First-principles data

[HSE06+D3(BJ)] trigonal S₅TeTi₃ in #157 (remark: doubtful): calculated energy gap = 0.3 eV
[TASK] wolframite-type ScTaO4 in P2/c, (110) surface, 3.7 Å film: calculated energy gap = 4.9 eV
[r²SCAN] orthorhombic Mo₈NbW₃(010) slab in #65, film 14.1 angstroms in thickness: calculated energy gap = 0.0 eV
[HSE12] tetragonal CuGa₃Gd in #107: calculated energy gap = 0.0 eV
[HSE] half-Heusler AsCdNa: calculated energy gap = 0.2 eV
[optPBE-vdW] tetragonal Sc₃Y₄(101) slab in #139, film 6.8 angstroms in thickness: calculated energy gap = 0.0 eV
[HISS] Pt3Ag2 in I4/mmm, (110) surface, 5.9 Å film: calculated energy gap = 0.0 eV
[vdW-DF3-opt2] orthorhombic Mo₃Nb₂Ti in #38: calculated energy gap = 0.0 eV
[HSE] hexagonal Mg₃Zr₄(0001) slab in #176, film 7.5 angstroms in thickness: calculated energy gap = 0.0 eV
[TM] orthorhombic NiPt₃RhW in #63: calculated energy gap = 0.0 eV
[HISS] hexagonal GaMg₃ in #187: calculated energy gap = 0.0 eV
[rev-vdW-DF2] InAl4GaTe3Se3 in Cm: calculated energy gap = 1.2 eV
[GGA-PBEsol] trigonal Al₂Cu₄Ti₃(112̄0) slab in #164, film 8.5 angstroms in thickness: calculated energy gap = 0.0 eV
[GGA-PBEsol] tetragonal CoSn₄(100) slab in #125, film 6.2 angstroms in thickness: calculated energy gap = 0.0 eV
[r2SCAN+SOC] orthorhombic Cu₂GeS₃(010) slab in #44, film 22.1 angstroms in thickness (remark: doubtful: the gap is so narrow that the bands may be crossed or inverted): calculated energy gap = 0.0 eV [expt.: bulk Cu2GeS3 (Cc): band gap 1.59 eV (exciton photoluminescence)]
[r2SCANh] triclinic ordered In₀.₂₅Al₀.₇₅Sb in #1: calculated energy gap = 1.7 eV
[r²SCAN] tetragonal ordered Ba₀.₅Sr₀.₅O in #123: calculated energy gap = 2.6 eV
[HSE] hexagonal MgRhY(101̄0) slab in #189, film 18.8 angstroms in thickness: calculated energy gap = 0.0 eV
[r²SCAN] NbCo6Al5 in Cmmm, (010) surface, 12.2 Å film: calculated energy gap = 0.0 eV
[r²SCAN] Cd2SSe in Pmmn, (001) surface, 7.8 Å film: calculated energy gap = 0.4 eV
[HSE] cubic GeNb(001) slab in #198, film 15.3 angstroms in thickness: calculated energy gap = 0.0 eV
[HISS] FeCo7 in P-6m2, (11-20) surface, 3.7 Å film: calculated energy gap = 0.0 eV
[WC] monoclinic BeTe₅Zn₄ in #8: calculated energy gap = 1.4 eV
[optB88-vdW] LaAg2Sn in P63/mmc, (11-20) surface, 11.9 Å film: calculated energy gap = 0.0 eV